DFT results

Q: What does DFT (PBEsol) give for Ce$_4$Rh$_{12}$Si [Im-3m]?
A: The density of electronic states g(E) within roughly 0.4 eV on either side of the Fermi level is 0.949 states/eV per atom.

In experiments on GaSb (zinc blende, F-43m), the band gap is 0.72 eV (300 K, optical absorption).
Q: What does HSE06 hybrid DFT give for GaSb [P4$_2$/mnm]?
A: The calculated electronic band gap is 0.71 eV.

Task: estimate the r²SCAN+SOC result for UBC(100) surface [Cmcm] (3.6 Å film).
Answer: calculated electronic band gap 0.00 eV

Task: estimate the HISS result for lead incorporated on the barium sublattice (Pb$_\text{Ba}$) in BaCaCuO$_3$ [P-1] (1 in 6).
Answer: density of electronic states g(E) within roughly 0.4 eV on either side of the Fermi level 0.089 states/eV per atom